Simulation summary

formula; space group; case; expt.; theory; remark; result
LaRh2O6; P-31m; -; -; MACE-MPA-0 (machine-learned potential); -; "c44 45.62 GPa; highest phonon frequency at q = 0 for the cell used in the calculation 607.9 cm^-1; Poisson's ratio (Hill) 0.349; longitudinal sound speed in the polycrystalline material 5.683 km/s; isotropic aggregate VS 2.735 km/s; elastic-constant Debye temperature TD 383.0 K"
Na4MgGe2Se6; C2; K(Na) defect (site 4 of 4), 1/8 substitution; -; GGA-PBEsol; -; substitution energy E_sub -0.07 eV
Hf3Mn2Ag; P4/mmm; (110) slab, 8.8 Å thick layer; -; GGA-PBEsol; -; magnetization M 0.29 Bohr magnetons per atom
MgLaCoAl2; P4/mmm; Pt(Co) defect, 1/8 substitution; -; r²SCAN; -; "a-axis length 4.600 angstrom; cell length c 4.782 angstrom; mean dopant–neighbour distance over the 6 closest atoms 2.440 angstrom; relative variation of the volume per atom 1.617 %"
NpN; Fm-3m; -; ordered moment = 1.4 μB (polycrystal, for Np); DFT-LDA; -; "density of electronic states g(E) within roughly 0.2 eV on either side of the Fermi level 2.013 states/eV per atom; ⟨vF⟩ 1.621 10⁵ m/s; spin polarization P close to the Fermi level 70.04 %; maximum atom-resolved spin moment 2.214 μB"
Ba2Sr2Ca3; R-3m; Hf(Ca) defect (next to 3 Ba, 1 Ca and 4 Sr), 1/12 substitution; -; r²SCAN; -; substitution energy E_sub 2.52 eV
Nb8Pd; I4/mmm; V(Nb)^× defect (14-fold site), 27-site supercell; -; HSE; -; density of electronic states g(E) within roughly 0.4 eV on either side of the Fermi level 0.734 states/eV per atom
Nb2Se9; C2/c; V(Se)^× defect (site 2 of 5), Se-rich environment, 44 atoms per supercell; -; optB88-vdW; doubtful: it includes the strain energy of another functional's geometry; formation energy 0.66 eV
SnS2; R-3m; nanosheet, N = 3 layers; SnS2 (P-3m1): electron affinity = 4.16 eV (single crystal, 300 K, slight surface contamination, possible band bending, XPS and IPES); HSE06+D3; -; electron affinity 4.93 eV
AuSnBi; F-43m; Bi(Au)^× defect, 24-site supercell; -; r²SCAN; -; "mean outward NN displacement Δr around the defect 0.178 angstrom; maximum host-atom displacement 0.184 angstrom"
TlCuHfSe3; Cmcm; Mg(Cu) defect, 1/6 substitution; -; r²SCAN; -; "a-axis length 3.855 angstrom; unit cell dimension b 14.73 angstrom; cell length c 10.23 angstrom; mean dopant–neighbour distance over the 4 closest atoms 2.487 angstrom; relative variation of the volume per atom 1.312 %"
LaPdGe2; Cmcm; -; -; PET-MAD-S 1.6 (machine-learned potential); without LO-TO splitting; ω_max(Γ) 220 cm^-1
Ti3Pt2NiSi3; Imm2; -; -; BEEF-vdW; doubtful; electron band mass 1.57 m_e
LaNiAgSi2; P4/nmm; (100) slab, 8.3 Å thick layer; -; r²SCAN; -; work function φ 3.91 eV
Sc5Bi4Te; I4/m; V(Sc)^× defect (next to 5 Bi and 1 Te), 30-site supercell; -; r²SCAN; -; "mean outward NN displacement Δr around the defect -0.040 angstrom; maximum host-atom displacement 0.064 angstrom"
Sn2GeTe2Se2; C2/m; -; -; GGA-PBEsol; -; mean atomic volume 27.3 Å^3/atom
Ca4AlSn3; I4/mcm; -; -; r²SCAN; -; formation energy -0.66 eV per atom
Rb2AsP2; Fmmm; V(As)^× defect, 30-site supercell; -; DFT-LDA; doubtful: the moment doesn't fit the electron count, so bands are partly filled on this k-mesh; "net spin magnetization integrated over the cell 0.558 μB; maximum atom-resolved spin moment 0.059 μB"
Pb4SSe3; P4/mmm; Cl substituting for Se (site 2 of 2), 1 in 12; -; r²SCAN; -; "a-axis length 4.340 angstrom; cell length c 12.27 angstrom; mean dopant–neighbour distance over the 6 closest atoms 3.173 angstrom; relative variation of the volume per atom 0.321 %"
theta-Al2Cu; I4/mcm; -; -; DFT-LDA; -; density of electronic states g(E) within roughly 0.4 eV on either side of the Fermi level 0.340 states/eV per atom
V4Mo; R-3m; (0001) surface, 8.7 Å film; -; r²SCAN+SOC; -; surface energy per unit area 3.17 J m⁻²
Zr3S2Se4; -; V(Zr)^× defect (next to 4 S and 2 Se) in a sheet, 27-site supercell; -; r²SCAN; doubtful; ionization energy 6.45 eV
Pd6CuIn5; C2/m; Cu(In)^× defect (site 3 of 3), pure-element reservoirs, 24-atom supercell; -; r²SCAN; doubtful; formation energy 0.63 eV
ordered FrCl0.4I0.6; C2/m; -; -; SOGGA; -; mean atomic volume 51.6 Å^3/atom